Within r2SCAN+D3(BJ), ordered W0.5Mo0.5SSe in P-6m2, hexagonal is found to have a theoretical band gap of 0.9 eV. As measured, W0.5Mo0.5SSe (alloy, P63/mmc) has an optical gap of 1.74 eV (nanostructure, UV-Vis absorbance).
Within DD-RSH-CAM, ordered AlP0.5Sb0.5 in Pmc21, orthorhombic is found to have a theoretical band gap of 1.5 eV.
Within r2SCAN+D4, Ba2SeS2 in C2/m, monoclinic is found to have a theoretical band gap of 1.8 eV.
Within HSE, LuPb intermetallic in Cmcm, orthorhombic (in the unit cell of ScPb) is found to have a theoretical band gap of 0.0 eV.
Zr2Co2Au in Immm was studied in GGA-PBEsol, where its theoretical band gap equals 0.0 eV.
Within r²SCAN, barium strontium zirconium oxide (BaSr5Zr6O18) in P-6m2, hexagonal is found to have a theoretical band gap of 3.9 eV.
rhombohedral GeTe was studied in HSE, where its theoretical band gap equals 0.8 eV. Measurements on GeTe (R3m) find an optical gap of 0.5 eV.
ordered InTe0.25Se0.5S0.25 in Cm, monoclinic (ε_biax = -4.5% in the (100) plane) was studied in r2SCAN+D3(BJ), where its theoretical band gap equals 1.3 eV.
ordered PbSe0.5Te0.5 in R-3m, rhombohedral was studied in DFT-LDA, where its theoretical band gap equals 0.3 eV. As measured, PbSe0.5Te0.5 (alloy, Fm-3m) has a band gap of 0.3 eV (300 K, optical gap).
Within HSE, LaPt2Au intermetallic in C2/m, monoclinic is found to have a theoretical band gap of 0.0 eV.
Sr2NH in R3m, rhombohedral was studied in PBEsol+D3, where its theoretical band gap equals 1.8 eV.
ordered Hf1.5ZrTi0.5Sn in Fmmm, orthorhombic was studied in r2SCAN+SOC, where its theoretical band gap equals 0.0 eV.
Within DFT-LDA, Sb2Al3P5 in I-4m2, tetragonal (under 3 GPa) is found to have a theoretical band gap of 0.0 eV.
IrNi intermetallic in R-3m, rhombohedral was studied in HISS+SOC, where its theoretical band gap equals 0.0 eV.
PtMn intermetallic in P4/mmm, tetragonal was studied in HSEsol, where its theoretical band gap equals 0.0 eV. Experiment gives it a band gap of 0 eV (metallic, no gap).
Within r²SCAN, NiTeSe in Pmn21, orthorhombic is found to have a theoretical band gap of 0.0 eV.
Within LDA (VWN), gold silver chloride (AuAgCl6) in R-3, rhombohedral (ε_biax = -1.5% in the (0001) plane) is found to have a theoretical band gap of 0.5 eV.
B2 FeSi (ε_biax = -1% in the (110) plane) was studied in TPSS, where its theoretical band gap equals 0.0 eV. In the lab, unstrained FeSi (B20 (ε), P213) shows a band gap of 0.05 eV.
MgCdO2 in R-3m was studied in DD-RSH-CAM, where its theoretical band gap equals 4.1 eV.
Within r²SCAN, sodium thallium bromide (NaTl3Br4) in Cmmm, orthorhombic is found to have a theoretical band gap of 2.4 eV.
Within evGW0@PBEsol, monoclinic Bi2O3 (ε_biax = +1.6% in the (001) plane) is found to have a theoretical band gap of 3.2 eV. In experiments on unstrained Bi2O3 (P21/c), the band gap is 2.9 eV.
TlTeH in P-1, triclinic was studied in HSE, where its theoretical band gap equals 0.4 eV.
Mg6LaTi intermetallic in P4/mmm, tetragonal was studied in BLYP (remark: not the ground state), where its theoretical band gap equals 0.0 eV.
hafnium nitride (Hf4N) in Pm-3m, cubic was studied in M06-SX, where its theoretical band gap equals 0.0 eV.